Computed values

## Al4Ga2PAs2Sb3 [Pm]
DFT (LDA) results
hole mass (harmonic mean over directions): 0.269 m_e
energy of mixing from Ga6PAs2Sb3 and Al6PAs2Sb3 in the Pm structure: 8.172 meV/atom

## Fe2O3 (iron(III) oxide) [R-3c]
PBE+U results
largest spin moment on one atom: 4.174 μB
measured: ordered moment = 4.9 μB (α, for Fe, 4.2 K)

## MgCdZnO3 [P3m1], Cu-for-Zn substitution (Cu_Zn), 1 out of 4
PBE+U results
net spin moment of the cell: 1 μB
largest spin moment on one atom: 0.682 μB

## (11-20) ordered In0.5Ga0.5P0.5As0.5 surface [R3m], t_film = 6.2 Å
PET-OMAD-S (machine-learned potential) results
surface energy: 0.61 J/m²

## hcp nickel [P6_3/mmc]
CHGNet 0.3.0 (machine-learned potential) results
volume: 10.7 Å³ per atom
measured: Ni (Fm-3m): volume = 10.94 Å³/atom (293 K, diffraction)

## InAu3O2 [Pmma]
PW91 results
density of states within about 0.4 eV of the Fermi level: 0.181 states/eV per atom

## Y3Si2F [P-4m2], neutral Si vacancy defect (Vac_Si), 24-atom supercell, elemental reference states
SevenNet-0 (machine-learned potential) results
formation energy: 0.72 eV

## ordered In0.5GaAl0.5O3 [R3]
DFT-PBEsol results
volume: 10.1 Å³ per atom

## 3R-cuprous aluminate, Zn-for-Al substitution (Zn_Al), biaxial ε_∥ = +0.8% on (0001), doping level 1/7
DFT-PBEsol results
largest spin moment on one atom: 0.118 μB

## (0001) InCu3O2 surface [R-3m], t_film = 6.5 Å
PBE+U results
electron affinity: 3.48 eV

## RuCu4Al10 [R-3m], Cd substituting for Al (site 5 of 5), 3.33% Cd
DFT-PBE results
density of states within about 0.4 eV of the Fermi level: 0.346 states/eV per atom

## NbP (niobium phosphide) [I4_1md], (110) surface, t_film = 10.6 Å
DFT (r2SCAN) results
work function: 3.81 eV